First-principles data

1. ferroelectric strontium bismuth tantalate, (100) facet: r²SCAN+rVV10 electron affinity (semilocal DFT) 5.05 eV, ionization potential (semilocal DFT) 7.99 eV [observed: SrBi2Ta2O9 (Cmc21): electron affinity 3.4 eV (film, XPS)]
2. Cu2HgSiTeS3 (space group Cm), (110) surface: r²SCAN+rVV10 (remark: from the mean of two faces 0.5 eV apart; a learned potential puts a cut that couldn't be used 0.06 J/m² lower) electron affinity (semilocal DFT) 4.30 eV, ionization potential (semilocal DFT) 4.84 eV
3. Tl4As2S5 (space group Cm, no. 8), (010) facet: r²SCAN+rVV10 (remark: a learned potential puts a cut that couldn't be used 0.09 J/m² lower) electron affinity (semilocal DFT) 3.97 eV, ionization potential (semilocal DFT) 5.17 eV
4. K2NdBr5 (space group Pnma), (011) surface: r²SCAN+rVV10 (remark: about 0.6 eV more on a face of like energy; 4f levels left out) electron affinity (semilocal DFT) 2.09 eV, ionization potential (semilocal DFT) 6.49 eV
5. YIn(PO4)2 (space group I-4m2, no. 119), (100) facet: r²SCAN+rVV10 electron affinity (semilocal DFT) 3.94 eV, ionization potential (semilocal DFT) 8.14 eV
6. CsGdHgTe3 (space group Cmcm, no. 63), (010) facet: r²SCAN+rVV10 electron affinity (semilocal DFT) 1.63 eV, ionization potential (semilocal DFT) 2.97 eV
7. Ge2SeS (space group Pmc21, no. 26), (001) facet: r²SCAN+rVV10 (remark: from the mean of two unlike faces) electron affinity (semilocal DFT) 3.72 eV, ionization potential (semilocal DFT) 4.97 eV [observed: Ge2SeS (alloy, Pnma): ionisation energy 5.6 eV (XPS)]
8. cristobalite-type phosphorus oxynitride (space group I212121, no. 24), (011) facet: DFT-r2SCAN (remark: about 0.6 eV less on a face of like energy) electron affinity (semilocal DFT) 3.48 eV, ionization potential (semilocal DFT) 9.29 eV
9. Ho3GaS6 (space group Cmc21, no. 36), (110) facet: r²SCAN+rVV10 (remark: 4f levels left out) electron affinity (semilocal DFT) 3.57 eV, ionization potential (semilocal DFT) 5.99 eV
10. CaZnSi2O6 clinopyroxene, (110) facet: DFT-r2SCAN (remark: about 0.6 eV more on a face of like energy) electron affinity (semilocal DFT) 2.70 eV, ionization potential (semilocal DFT) 7.68 eV
11. magnesium tetraboride (space group Pnma, no. 62), (210) facet: r²SCAN+rVV10 (remark: about 1.6 eV less on a face of like energy) electron affinity (semilocal DFT) 3.37 eV, ionization potential (semilocal DFT) 3.80 eV
12. Ge4(CO3)Cl6·H2O (space group P21/m, no. 11), (001) facet: r²SCAN+rVV10 electron affinity (semilocal DFT) 3.12 eV, ionization potential (semilocal DFT) 6.69 eV
13. Ge2As2Se5 (space group P-3m1, no. 164), (0001) facet: r²SCAN+rVV10 electron affinity (semilocal DFT) 4.50 eV, ionization potential (semilocal DFT) 5.02 eV
14. MgHg3S4 (space group P-43m, no. 215), (100) facet: r²SCAN+rVV10 electron affinity (semilocal DFT) 5.16 eV, ionization potential (semilocal DFT) 5.92 eV
15. Sb4Te3Se3 (space group Cm, no. 8), (100) facet: r²SCAN+rVV10 (remark: from the mean of two unlike faces) electron affinity (semilocal DFT) 4.51 eV, ionization potential (semilocal DFT) 4.67 eV
16. K2LiAlP2 (space group Ibam), (010) surface: r²SCAN+rVV10 electron affinity (semilocal DFT) -0.55 eV, ionization potential (semilocal DFT) 1.84 eV
17. Ag(NO3)2 (space group C2/c), (010) surface: r²SCAN+rVV10 (remark: about 0.3 eV more on a face of like energy; a learned potential puts a cut that couldn't be used 0.08 J/m² lower) electron affinity (semilocal DFT) 6.83 eV, ionization potential (semilocal DFT) 7.11 eV
18. AuBr (space group P42/ncm), (001) surface: r²SCAN+rVV10 electron affinity (semilocal DFT) 3.70 eV, ionization potential (semilocal DFT) 5.51 eV
19. Ga4SnSb2Te (space group I-42m), (110) surface: r²SCAN+rVV10 electron affinity (semilocal DFT) 4.18 eV, ionization potential (semilocal DFT) 4.64 eV
20. AlSe (space group P63/mmc), (0001) surface: r²SCAN+rVV10 electron affinity (semilocal DFT) 4.09 eV, ionization potential (semilocal DFT) 5.35 eV
21. ZnAlAsSe (space group R3m, no. 160), (11-20) facet: r²SCAN+rVV10 electron affinity (semilocal DFT) 3.63 eV, ionization potential (semilocal DFT) 5.71 eV
22. LaNiI (space group P-3m1, no. 164), (0001) facet: r²SCAN+rVV10 electron affinity (semilocal DFT) 4.51 eV, ionization potential (semilocal DFT) 4.67 eV
23. BiZnO3 (space group R3, no. 146), (11-20) facet: r²SCAN+rVV10 (remark: from the mean of two faces 0.4 eV apart) electron affinity (semilocal DFT) 5.15 eV, ionization potential (semilocal DFT) 5.95 eV
24. orthorhombic bismuth metasilicate (space group Cmc21, no. 36), (310) facet: r²SCAN+rVV10 electron affinity (semilocal DFT) 3.54 eV, ionization potential (semilocal DFT) 6.82 eV
25. forsterite (Mg2SiO4) (space group Pnma), (100) surface: DFT-r2SCAN electron affinity (semilocal DFT) 0.22 eV, ionization potential (semilocal DFT) 5.88 eV
26. monocalcium aluminate (space group P21/m, no. 11), (010) facet: r²SCAN+rVV10 (remark: about 0.4 eV more on a face of like energy) electron affinity (semilocal DFT) -0.02 eV, ionization potential (semilocal DFT) 5.64 eV
27. Tl2NbOF5 (space group I4mm, no. 107), (100) facet: r²SCAN+rVV10 (remark: the crystal distorts in a learned potential) electron affinity (semilocal DFT) 3.20 eV, ionization potential (semilocal DFT) 7.97 eV
28. Al3BN4 (space group Cm), (010) surface: r²SCAN+rVV10 (remark: the crystal distorts in a learned potential) electron affinity (semilocal DFT) 1.22 eV, ionization potential (semilocal DFT) 5.71 eV
29. scandium oxyorthosilicate (space group C2/c, no. 15), (100) facet: DFT-r2SCAN (remark: about 0.4 eV more on a face of like energy) electron affinity (semilocal DFT) 1.82 eV, ionization potential (semilocal DFT) 6.92 eV
30. scheelite strontium tungstate (space group I41/a, no. 88), (001) facet: r²SCAN+rVV10 electron affinity (semilocal DFT) 2.64 eV, ionization potential (semilocal DFT) 7.58 eV
31. BiInTe (space group Pnma, no. 62), (001) facet: r²SCAN+rVV10 electron affinity (semilocal DFT) 4.27 eV, ionization potential (semilocal DFT) 5.03 eV
32. CaSnSiO5 (space group C2/c, no. 15), (100) facet: DFT-r2SCAN electron affinity (semilocal DFT) 2.88 eV, ionization potential (semilocal DFT) 7.15 eV